Computed values

Q: What does DFT (PBE) give for LiSbO₂ (Pmma, No. 51)?
A: The volume is 14.2 Å³/atom.

Q: What does r2SCAN meta-GGA give for cubic antiperovskite Ba₃NAs (under uniaxial strain of +1% in the [111] direction, other dimensions fixed)?
A: The mean distance to the nearest neighbour is 2.938 Å, the shortest distance from As to its first shell of neighbours is 3.827 Å and the longest distance from As to its first shell of neighbours is 3.853 Å.

Q: What does vdW-DF-cx give for 2H-WSe₂ (P6₃/mmc, No. 194) (uniaxial [11̄00] strain of +0.8%)?
A: The energy relative to the unstrained cell is 0.718 meV/atom and the uniaxial stress, positive in tension is 1.402 GPa.

Task: estimate the DFT-LDA result for Zn₂SSe (Amm2, No. 38).
Answer: density of states within about 0.2 eV of the Fermi level 0.176 states/eV per atom and mean Fermi velocity 4.193 10⁵ m/s

Q: What does rev-vdW-DF2 give for SnPS₃ (C2/m, No. 12)?
A: The formation energy is -0.41 eV/atom.

Q: What does PET-MAD-S 1.6 (machine-learned potential) give for GaMgLi₂ (P6₃/mmc, No. 194)?
A: The bulk modulus is 32 GPa.

Task: estimate the DFT (PBEsol) result for Zr2CP (P4/mmm).
Answer: density 6.057 g/cm³, mean distance to the nearest neighbour 2.486 Å, lattice constant a 3.526 Å, lattice constant c 4.972 Å and mean distance from the P site to its 6 nearest neighbours 2.491 Å

Task: estimate the MACE-MPA-0 (machine-learned potential) result for TiC₃O₈ (Cmmm, No. 65) (remark: doubtful: it relaxed to a cell whose proportions differ from the given one's by over 8%).
Answer: volume 10.1 Å³/atom

Task: estimate the DFT (PBEsol) result for PbCdSnTe3 (Cm) (+1.5% uniaxial strain along [100]).
Answer: energy relative to the unstrained cell 1.631 meV/atom and uniaxial stress, positive in tension 1.175 GPa

Task: estimate the MACE-MPA-0 (machine-learned potential) result for ZrCrN2 (P4/mmm).
Answer: shear modulus (Hill average) 100.8 GPa, Young's modulus (Hill average) 261.9 GPa, elastic constant C11 372.1 GPa, elastic constant C12 170.7 GPa, elastic constant C13 115.1 GPa and elastic constant C33 413.3 GPa

Q: What does DFT-LDA give for LiCuVO4 (Imma) (-1.5% biaxial strain in the (010) plane) (remark: doubtful: the cell isn't fully relaxed)?
A: The magnetic moment is 0.00 μB/atom.
As measured, unstrained LiCuVO4 (Imma) has a saturation moment per atom of 0.1643 μB (single crystal, in a saturating field, along c, 1.3 K, pulsed-field magnetisation).

Task: estimate the DFT (PBEsol) result for PbFCl-type CaFCl (at a pressure of 2.5 GPa).
Answer: lowest optical phonon at the zone centre (negative if imaginary) 153.9 cm⁻¹, mean electronic relative permittivity 3.203, long-wavelength refractive index (mean over directions) 1.790 and birefringence (extraordinary less ordinary index) -0.032
As measured, CaFCl (P4/nmm) at ambient pressure has a refractive index of 1.668 (at 589 nm, in the basal plane).

Task: estimate the PET-OMat-S (machine-learned potential) result for Ge₂TeS (P4/mmm, No. 123).
Answer: formation energy -0.04 eV/atom

Task: estimate the RPBE result for Sn₃ZrS₈ (R3̄m, No. 166) (uniaxial [0001] strain of -2%).
Answer: volume 25.2 Å³/atom

Task: estimate the PBEsol+D3 result for Al₂SeS (P6₃mc, No. 186).
Answer: bulk modulus 39 GPa

Task: estimate the r2SCAN meta-GGA result for an ultrathin sheet of CoF₂.
Answer: electron affinity 4.78 eV